Simulation summary

compound & space group & system & method & remark & result & expt. \\
\hline
Ni₂YP₂ & I4/mmm, tetragonal & - & PBE & doubtful: it includes the strain energy of another functional's geometry & ΔE_f -1.03 eV per atom & - \\
ordered PtS₀.₇₅Se₁.₂₅ & P3m1, trigonal & P3m1 ordering, 38% unlike pairs & LDA & - & density of electronic states g(E) within roughly 0.4 eV on either side of the Fermi level 0.242 states/eV per atom & - \\
L10 FeNi & P4/mmm, tetragonal & +1% biaxial strain parallel to (001), zero out-of-plane strain & PBEsol & - & net spin moment 1.60 μB per atom & unstrained Fe0.5Ni0.5 (alloy, Fm-3m): saturation moment per atom = 1.69 μB (experimental value quoted from Swartzendruber et al.) \\
MoZrHf₂N₄ & P-6m2, hexagonal & P-6m2 ordering, 0% unlike pairs & PET-OMAD-S (machine-learned potential) & - & ΔE_f -1.28 eV per atom & - \\
GaCdS₂Cl & P2/m, monoclinic & - & PBE & - & electron effective mass 0.22 mₑ & - \\
Cu₂La₂CaO₆ & I4/mmm, tetragonal & - & revTPSS & doubtful: it includes the strain energy of another functional's geometry & ΔE_f -2.31 eV per atom & - \\
zinc blende GaP & F-43m, cubic & - & GW (G0W0@PBE) & - & calculated minimum vertical band gap 2.716 eV & smallest direct gap = 2.78 eV (E0 end point of the alloy series) \\
Cd2HgS2Se & P3m1 & +1.6% biaxial strain in the (0001) plane & PET-OMAD-S (machine-learned potential) & - & lowest ω_opt(Γ) (< 0 if imaginary) 25.00 cm^-1 & - \\
WTiC & P3m1, trigonal & at a pressure of 2.5 GPa & r²SCAN & - & lowest ω_opt(Γ) (< 0 if imaginary) 182.2 cm^-1 & - \\
Tl₂CaSi₂ & P4mm, tetragonal & - & PBEsol & - & calculated band gap 0.00 eV & - \\
Cu₂AgCo & C2/m, monoclinic & (001) plane strained biaxially by +3% & PBEsol & - & calculated band gap 0.00 eV & - \\
NiMgKO₆I & P312, trigonal & (0001) plane strained biaxially by +3.6% & HSEsol & - & maximum local spin moment 1.712 μB & - \\
shandite-type Sn₂Co₃S₂ & - & (11-20) plane strained biaxially by -2% & PBEsol & - & ε_zz (z normal to the (11-20) plane) 1.766 % & - \\
PbZrBa₂O₆ & P4/mmm, tetragonal & - & vdW-DF-C09 & - & volume 15.4 A^3/atom & - \\
Sr3Ti2SnO9 & P4/mmm & - & rigid-ion Morse (force field) & - & lowest ω_opt(Γ) (< 0 if imaginary) 95.87 cm^-1 & - \\
IrNi2Cu & Pmmm & - & PBE & - & density of electronic states g(E) within roughly 0.4 eV on either side of the Fermi level 1.355 states/eV per atom; electron spin polarization in an energy window around E_F -6.06 %; maximum local spin moment 0.173 μB & - \\
SnWS₄ & P3m1, trigonal & lattice parameters set to WSnSe₄ values & rev-vdW-DF2 & - & density of electronic states g(E) within roughly 0.2 eV on either side of the Fermi level 0.304 states/eV per atom & - \\
Sn₂PdAgAu₄ & R3m, rhombohedral & - & PBEsol & - & calculated band gap 0.00 eV & - \\
Ti₇C₃N₄ & R3m, rhombohedral & (11-20) plane strained biaxially by -1.5% & r²SCAN & - & density of electronic states g(E) within roughly 0.4 eV on either side of the Fermi level 0.301 states/eV per atom; strain energy 8.539 meV per atom; average in-plane stress (tensile positive) -9.659 GPa & - \\
γ-HMnO₂ & P2₁/c, monoclinic & at a pressure of 16 GPa & WC & - & maximum local spin moment 3.288 μB & - \\
In₂GeSiO₇ & Cm, monoclinic & +2.4% biaxial strain parallel to (001), zero out-of-plane strain & PBEsol & - & strain energy 12.02 meV per atom; average in-plane stress (tensile positive) 6.679 GPa & - \\
ordered Ta₀.₇₅Nb₀.₂₅C & Cmmm, orthorhombic & - & MACE-MPA-0 (machine-learned potential) & - & lowest ω_opt(Γ) (< 0 if imaginary) 84.42 cm^-1 & - \\
InLiO₂ & P6₃/mmc, hexagonal & - & LDA & - & lowest ω_opt(Γ) (< 0 if imaginary) -129.1 cm^-1; one-third of the trace of the high-frequency dielectric tensor 3.687 & - \\
TiCoCuAl & Pmmm & - & PBE & - & density of electronic states g(E) within roughly 0.2 eV on either side of the Fermi level 0.799 states/eV per atom; average Fermi velocity 3.211 10⁵ m/s & - \\